{"formula": "La2Y2SbBi3", "sg": "P4/mmm", "case": "(1+1) SL", "xc": "GGA-PBE", "enthalpy of formation [eV per atom]": -1.0}
{"formula": "BiScO3 (bismuth scandium oxide)", "sg": "R3c", "xc": "AM05", "volume per atom [Å³ per atom]": 14, "lab value": "BiScO3 (C2): volume = 13.73 Å³/atom (diffraction)"}
{"formula": "RbLaZr2O6 (rubidium lanthanum zirconium oxide)", "sg": "Amm2", "xc": "SevenNet-0 (machine-learned potential)", "volume per atom [Å³ per atom]": 15}
{"formula": "ScTlSeS", "sg": "P2_1/m", "case": "(2+2) SL", "xc": "HSEsol", "computed band-gap energy [eV]": 1.0}